Simulation summary

Compound	Symmetry	System	Method	Remark	Volume per atom [A^3/atom]	observed
theta-Al2O3	C2/m	-	PBEsol	-	9.4	volume = 9.37 Å³/atom (diffraction)
IrPb	No. 221	-	r2SCAN	-	19.2	IrPb (P63/mmc): volume = 19.21 Å³/atom (diffraction)
AlCuPt2	No. 123	uniaxial strain ε = +3% along [110]	EAM (force field)	doubtful: it relaxed to a cell whose proportions differ from the given one's by over 8%	14.1	-
CaO6Sn2Sr	No. 51	Pmma ordered phase, 67% dissimilar pairs	MACE-MPA-0 (machine-learned potential)	-	13.4	-